DFT results

Ba2PbHfO6 in P4/mmm by DFT (r2SCAN) → ΔHf -2.85 eV/atom
LiCuH₂ in I-42d by r²SCAN+D3(BJ) (remark: doubtful: it includes the strain energy of another functional's geometry) → relative energy E_rel (reference: P4/mmm structure) -77.58 meV per atom
Sb₂SSeTe, nanosheet, strained +1.5% along both in-plane axes by r²SCAN+D3(BJ) (remark: doubtful) → electron affinity 4.19 eV
AsSbSeTe₂ in P2₁/m by DFT-LDA → lowest optical phonon frequency at Γ (imaginary shown as negative) 49.37 cm^-1
VWCN in R3m, +1% uniaxial strain along [0001] by SevenNet-0 (machine-learned potential) → mean atomic volume 9.8 Å³ per atom
NaH (sodium hydride) in Fm-3m by DFT (r2SCAN) → ΔHf -0.29 eV/atom [observed: formation enthalpy = -56.275 kJ/mol (298.15 K)]
ordered Hg₀.₇₅Zn₀.₂₅ in I4/mmm by DFT (PBE) (remark: doubtful: it includes the strain energy of another functional's geometry) → ΔHf 0.15 eV/atom
Li2MnF4 in P4322 by PBE+U → unit-cell parameter a 6.110 angstrom, unit-cell edge length c 8.553 angstrom
Co₃Al₂GeO₈ in Imm2, [100] axis strained uniaxially by -0.75% by DFT (PBEsol) → maximum site-projected spin moment 2.201 μ_B, elastic strain energy 0.304 meV per atom, axial stress under uniaxial loading (tensile positive) -1.503 GPa
tetragonal calcium titanate in I4/mcm, -2% isotropic strain within the (001) plane by DFT (PBE) → unit-cell parameter a 5.301 angstrom, unit-cell edge length c 7.934 angstrom, density ρ 4.050 g/cm³, average nearest-neighbor distance ⟨dNN⟩ 2.042 angstrom, shortest Ca nearest-neighbour distance 2.425 angstrom, longest Ca–neighbour distance in the first coordination sphere 2.651 angstrom [observed: unstrained CaTiO3 (orthorhombic perovskite, Pnma): density = 4.03 g/cm³ (from X-ray cell); unstrained CaTiO3 (tetragonal, I4/mcm): a = 5.498, c = 7.783 Å (high-temperature phase, between 1498 and 1634 K)]
TaVO₅ in Pmn2₁, -0.8% isotropic strain within the (010) plane by PET-OMAD-S+D3(BJ) (machine-learned potential) → lowest optical phonon frequency at Γ (imaginary shown as negative) 15.11 cm^-1
A-type Y2O3 in P-3m1, +1% biaxial strain in the (10-10) plane by CHGNet 0.3.0 (machine-learned potential) → mean atomic volume 13.9 Å³ per atom [observed: unstrained Y2O3 (Ia-3): volume = 14.89 Å³/atom (diffraction)]
SrCr₂As₂O₈ in P1 by DFT (r2SCAN) → calculated gap between occupied and unoccupied bands at the sampled k-points (may overestimate the band gap, reported as 0 below 0.1 eV) 1.12 eV
NaCl-type lanthanum nitride, shear strain of +3% between the [110] and [001] directions by HSEsol → calculated bandgap energy 0.71 eV
Ag₃Cu₃In₂ in Pm by DFT (PBEsol) → mean atomic volume 15.9 Å³ per atom
SrAl₂Si₂ in P-3m1, at 3 gigapascals by PBE+D3 → mean atomic volume 21.3 Å³ per atom
ZnTe (zinc telluride), +2.4% isotropic strain within the (001) plane by Stillinger-Weber (force field) → mean atomic volume 29.0 Å³ per atom [observed: unstrained ZnTe (F-43m): volume = 28.08 Å³/atom (diffraction)]
InBi (indium bismuthide) in Pmmn by PBE+rVV10L → DOS within ~0.4 eV of EF 0.499 states/eV per atom
LaAgOS (lanthanum silver oxysulfide) in P4/nmm by DFT-LDA → calculated minimum vertical band gap 1.262 eV
Ga₃PAs₂ in Imm2 by DFT (PBEsol) → relative energy E_rel (reference: Pmn21 ordering) -1.249 meV per atom
Pb₂SO₅ in C2/m by DFT-LDA → calculated bandgap energy 3.03 eV
Ge3Si in P-4m2, -3% biaxial strain in the (100) plane, other dimensions held by Tersoff (force field) → lowest optical phonon frequency at Γ (imaginary shown as negative) 166.3 cm^-1
TaVS5 in Pm, at 0.5 GPa by SCAN (remark: doubtful) → maximum site-projected spin moment 1.005 μ_B
Mo₃ReS₅Se₃ in Pm, +1.5% isotropic strain within the (001) plane by DFT (PBE) → DOS within ~0.4 eV of EF 0.290 states/eV per atom
InGaAlP₃ in P3m1 by rSCAN → calculated bandgap energy 1.55 eV
In₃BAs₄ in Pm, [010] axis strained uniaxially by +3% by PET-OMat-S (machine-learned potential) → elastic strain energy 4.366 meV per atom, axial stress under uniaxial loading (tensile positive) 1.865 GPa
CaSO₄ (calcium sulfate) in P6₂22 by DFT-LDA → mean atomic volume 13.9 Å³ per atom [observed: volume = 14.73 Å³/atom (diffraction)]
ordered Sc₀.₄In₀.₂Al₀.₄N in Immm, [100] axis strained uniaxially by +3% by DFT (PBEsol) → mean atomic volume 10.7 Å³ per atom
CeMg in Pm-3m by MS2 (remark: doubtful) → DOS within ~0.2 eV of EF 1.554 states/eV per atom
Pt (platinum), at 6 gigapascals by MACE-MPA-0 (machine-learned potential) → mean atomic volume 15.4 Å³ per atom [observed: Pt (Fm-3m) at ambient pressure: volume = 15.08 Å³/atom (diffraction)]
PbSn₄Se₅ in I4/mmm by DFT (PBEsol) → lowest optical phonon frequency at Γ (imaginary shown as negative) 28.51 cm^-1
TiS₂ (titanium disulfide) in P-3m1, -1.2% isotropic strain within the (0001) plane by DFT-LDA → mean atomic volume 16.9 Å³ per atom [observed: unstrained TiS2 (P-3m1): volume = 19.14 Å³/atom (diffraction)]